Computed values

Formula	Symmetry	Case	Theory	Average volume per atom [Å3/atom]	observed
YAl3O6	#6	-	MACE-MPA-0 (machine-learned potential)	11.3	-
LiC	#71	+3% isotropic strain within the (010) plane	PBEsol	12.0	unstrained LiC (Immm): volume 11.99 Å³/atom (diffraction)
Ti2S3Te	P3m1	-	rev-vdW-DF2	21.0	-
HfTaSnO6	#44	-	r2SCAN	10.7	-